First-principles data

compound; space group; case; theory; remark; result; observed
orthorhombic potassium monofluorophosphate; Pnma; under uniaxial strain of -1.2% in the [100] direction; PBEsol; doubtful; hole mass (harmonic mean over directions) 3.494 m_e; -
tetragonal YPd₃Ge; P4mm; (001) plane strained biaxially by +2%; PET-MAD-S 1.6 (machine-learned potential); -; volume 18.8 Å³ per atom; -
trigonal SnGe₂SeTe₂; P3m1; under +1.8% shear between [0001] and [11̄00]; LDA; -; "energy relative to the unstrained cell 1.174 meV/atom; shear stress 0.823 GPa"; -
orthorhombic Cu₂HgSiTe₄; Ama2; -; LDA; -; energy of formation -0.05 eV per atom; -
GeSc₂Te₄; -; 2D sheet; PBEsol; -; "mean distance to the nearest neighbour 2.827 Å; height between the outermost atoms 10.75 Å; lattice constant a 4.028 Å; mean distance from the Sc site to its 6 nearest neighbours 2.902 Å"; -
orthorhombic bismuth tantalate; Cmmm; -; PBEsol; -; volume 14.1 Å³ per atom; BiTaO4 (Pnna): volume 13.72 Å³/atom (diffraction)
Ba2PbHfO6; P4/mmm; -; PBE+U; -; volume 15.8 Å³ per atom; -
monoclinic Zn₃S₂Se; Cc; under uniaxial strain of -2.4% in the [100] direction; WC; -; calculated smallest direct gap 2.178 eV; -
beta-silicon nitride; P6₃/m; under uniaxial strain of -1.5% in the [0001] direction; PBEsol; -; volume 10.5 Å³ per atom; unstrained Si3N4 (P63/m): volume 10.40 Å³/atom (295 K, diffraction)
Ta2VAl9; Fmmm; -; MACE-MPA-0 (machine-learned potential); -; energy of formation -0.31 eV per atom; -
tetragonal LiAlHf₂O₆; P4/mmm; -; HSE06; -; calculated band gap 1.04 eV; -
monoclinic HfNbV₂O₈; P2; -; PBE; -; "density 5.548 g/cm³; mean distance to the nearest neighbour 1.967 Å; lattice constant a 5.510 Å; lattice constant b 5.503 Å; lattice constant c 5.654 Å; β of the conventional cell 118.9 °"; -